{"compound": "Li₂HgGeSe₄", "space_group": "Pc", "method": "DFT (r2SCAN)", "theoretical energy band gap [eV]": 1.92, "experiment": "Li2HgGeSe4 (orthorhombic, Pmn21): band gap 2.27 eV"}
{"compound": "intermetallic CsLiPt", "space_group": "P6₃/mmc", "method": "DFT-PBE", "E_f [eV atom⁻¹]": -0.10}
{"compound": "ScPdCuSi2", "space_group": "I-4m2", "method": "DFT (r2SCAN)", "volumetric mass density [g cm⁻³]": 5.90, "formation energy ΔEcp relative to the most competing phases [meV per atom]": -8, "E_coh [eV atom⁻¹]": 4.97, "electronic density of states at the Fermi level N(EF) [per eV per atom]": 0.31}
{"compound": "manganese vanadium selenide (MnVSe₂)", "space_group": "R3m", "method": "DFT (r2SCAN)", "E_f [eV atom⁻¹]": -0.91}
{"compound": "Rb9V2P4F5", "space_group": "Cmme", "method": "DFT (r2SCAN)", "E_f [eV atom⁻¹]": -1.71}
{"compound": "Sr₃Zr₂O₅(O₂)₂", "space_group": "Cmc2₁", "method": "r2SCAN+rVV10", "cell volume per atom [Å³ per atom]": 13.3}
{"compound": "calcium platinum hydride (CaPtH₆)", "space_group": "F-43m", "method": "DFT (r2SCAN)", "volumetric mass density [g cm⁻³]": 4.48, "E_coh [eV atom⁻¹]": 3.20}
{"compound": "Li₂GeTeO₆", "space_group": "R3", "method": "r2SCANh", "E_f [eV atom⁻¹]": -1.74}
{"compound": "iron aluminum germanide (Fe₃Al₂Ge₃)", "space_group": "P-1", "method": "DFT (LDA)", "magnetic moment [μB per atom]": 0.00}
{"compound": "chromium niobium oxide (Cr₂Nb₄O₁₃)", "space_group": "C2/m", "method": "r2SCAN+U", "remark": "the magnetic order is undecided", "largest atomic magnetic moment [μ_B]": 2.40, "volume magnetization μ0M [T]": 0.24, "energy gain of the FM state over the most stable alternative spin configuration [meV per magnetic atom]": 0.0}
{"compound": "titanium osmium arsenide (TiOsAs)", "space_group": "P4/nmm", "method": "r2SCAN+rVV10", "E_f [eV atom⁻¹]": -0.48}
{"compound": "LiBO2", "space_group": "Pna21", "method": "r2SCAN, for one domain at 0 K", "absolute c-axis piezoelectric strain coefficient d33 [pC/N]": 2.1}
{"compound": "K4Zn3Sb3", "space_group": "R3m", "method": "r2SCAN+rVV10", "volumetric mass density [g cm⁻³]": 3.42, "E_coh [eV atom⁻¹]": 2.15, "electronic density of states at the Fermi level N(EF) [per eV per atom]": 0.166}
{"compound": "tantalum cobalt silicide (Ta₃Co₂Si)", "space_group": "Fd-3m", "method": "DFT (r2SCAN)", "cell volume per atom [Å³ per atom]": 14.2}
{"compound": "BaSrScSbO₆", "space_group": "I-4", "method": "hybrid DFT (HSE06)", "cell volume per atom [Å³ per atom]": 13.4}
{"compound": "cesium cobalt oxide (Cs₃Co₂O₅)", "space_group": "Ama2", "method": "r2SCAN+rVV10", "volumetric mass density [g cm⁻³]": 4.76, "formation energy ΔEcp relative to the most competing phases [meV per atom]": 47, "E_coh [eV atom⁻¹]": 4.12}
{"compound": "lutetium oxyfluoride", "space_group": "P-3m1", "system": "spin polarization neglected", "method": "HSE06+D3", "cell volume per atom [Å³ per atom]": 12.5}
{"compound": "magnesium vanadium nitride (MgVN₂)", "space_group": "R-3m", "method": "DFT (r2SCAN)", "cell volume per atom [Å³ per atom]": 9.2}
{"compound": "Cs2MnGeF6", "space_group": "Amm2", "method": "r2SCAN+rVV10", "volumetric mass density [g cm⁻³]": 4.85, "formation energy ΔEcp relative to the most competing phases [meV per atom]": 88, "E_coh [eV atom⁻¹]": 4.25}
{"compound": "gadolinium iridium boride (GdIr₂B₂)", "space_group": "Fddd", "method": "DFT-PBE", "volumetric mass density [g cm⁻³]": 12.57, "formation energy ΔEcp relative to the most competing phases [meV per atom]": -62, "E_coh [eV atom⁻¹]": 6.91, "electronic density of states at the Fermi level N(EF) [per eV per atom]": 0.50}
{"compound": "orthorhombic ytterbium orthoaluminate", "method": "DFT (r2SCAN)", "theoretical smallest direct gap [eV]": 0.86, "experiment": "optical gap 5.0 eV (295 K, optical absorption edge)"}
{"compound": "SbSCl₇", "space_group": "P-1", "method": "r2SCAN+D4", "E_f [eV atom⁻¹]": -0.65}
{"compound": "half-Heusler LiMgBi", "space_group": "F-43m", "method": "mBJ", "theoretical mBJ band gap [eV]": 1.26, "experiment": "band gap 0.4 eV (antifluorite type)"}
{"compound": "titanium tantalum selenide (TiTaSe)", "space_group": "P4/nmm", "method": "optB86b-vdW", "magnetic moment [μB per atom]": 0.00}
{"compound": "cesium tin fluoride", "space_group": "Cmcm", "method": "r2SCAN+rVV10", "E_f [eV atom⁻¹]": -2.73}
{"compound": "Ag2Se", "space_group": "P63/mmc", "method": "DFT-PBE", "magnetic moment [μB per atom]": 0.00}
{"compound": "barium zinc sulfide (Ba₄ZnS₅)", "space_group": "C2/m", "method": "DFT (r2SCAN)", "E_f [eV atom⁻¹]": -2.11}
{"compound": "Na₂CoGeO₄", "space_group": "P2/c", "method": "r2SCAN+U", "E_f [eV atom⁻¹]": -1.80}
{"compound": "LiNiOF", "space_group": "P4/nmm", "method": "r2SCAN+U", "volumetric mass density [g cm⁻³]": 4.79, "formation energy ΔEcp relative to the most competing phases [meV per atom]": 29}
{"compound": "lithium chromium molybdenum oxide (LiCrMo₂O₈)", "space_group": "P2", "method": "r2SCAN+U", "cell volume per atom [Å³ per atom]": 10.8}
{"compound": "rubidium silver carbide (Rb₃AgC₄)", "space_group": "R-3m", "method": "DD-RSH-CAM with spin-orbit coupling", "theoretical energy band gap [eV]": 5.87}
{"compound": "manganese iron arsenide (MnFe₂As₃)", "space_group": "P6₃/mcm", "method": "DFT-PBE", "volumetric mass density [g cm⁻³]": 7.37, "formation energy ΔEcp relative to the most competing phases [meV per atom]": 90, "E_coh [eV atom⁻¹]": 3.91, "electronic density of states at the Fermi level N(EF) [per eV per atom]": 0.74}